When Nd₂GeO₅ in P2₁/c is calculated with HSE06 (remark: 4f levels left out), the calculated lowest direct bandgap is 5.69 eV and the calculated electronic band gap E_g with SOC included is 5.68 eV.

When wurtzite-derived WZn₃N₄ is calculated with HSE06, the calculated lowest direct bandgap is 4.08 eV and the calculated electronic band gap E_g with SOC included is 3.85 eV. Experimentally, it has a band gap of 4.0 eV (powder, diffuse reflectance).

When AuRb₃Ge₄ in Pmmn is calculated with HSE06, the calculated lowest direct bandgap is 1.49 eV.

When chalcopyrite SnMgP₂ is calculated with HSE06, the calculated lowest direct bandgap is 2.14 eV.

When CuInSeS in I212121 is calculated with HSE06, the calculated lowest direct bandgap is 1.06 eV, the calculated electronic band gap E_g with SOC included is 1.03 eV, the density is 5.19 g/cm^3 and the formation energy with respect to competing phases is 6 meV per atom. Experiment gives CuInSeS (alloy, I-42d) a band gap of 1.2 eV.

When Ge₃Te₂Se in P3̄m1 is calculated with HSE06, the calculated lowest direct bandgap is 0.42 eV.

We ran HSE06 on AlGeTe in R3̄m and found that its calculated lowest direct bandgap is 1.26 eV.

When MgCdSe2 in Pna21 is calculated with HSE06, the calculated lowest direct bandgap is 2.59 eV.

We ran HSE06 on GdSF in P4/nmm and found that its calculated lowest direct bandgap is 2.24 eV. In the lab, GdSF (P4/nmm) shows a band gap of 2.53 eV (optical absorption edge).

We ran HSE06 on IrLa₃O₇ in Cmcm and found that its calculated lowest direct bandgap is 1.38 eV.

We ran HSEsol on ordered Ba₀.₅Sr₀.₅O in R3̄m and found that its calculated lowest direct bandgap is 3.85 eV, its calculated electronic band gap E_g with SOC included is 3.78 eV, its density is 5.77 g/cm^3 and its formation energy with respect to competing phases is 22 meV per atom.

We ran HSE06 on Mg₂TeO₅ in C2/c and found that its calculated lowest direct bandgap is 4.69 eV, its density is 4.81 g/cm^3 and its formation energy with respect to competing phases is 10 meV per atom.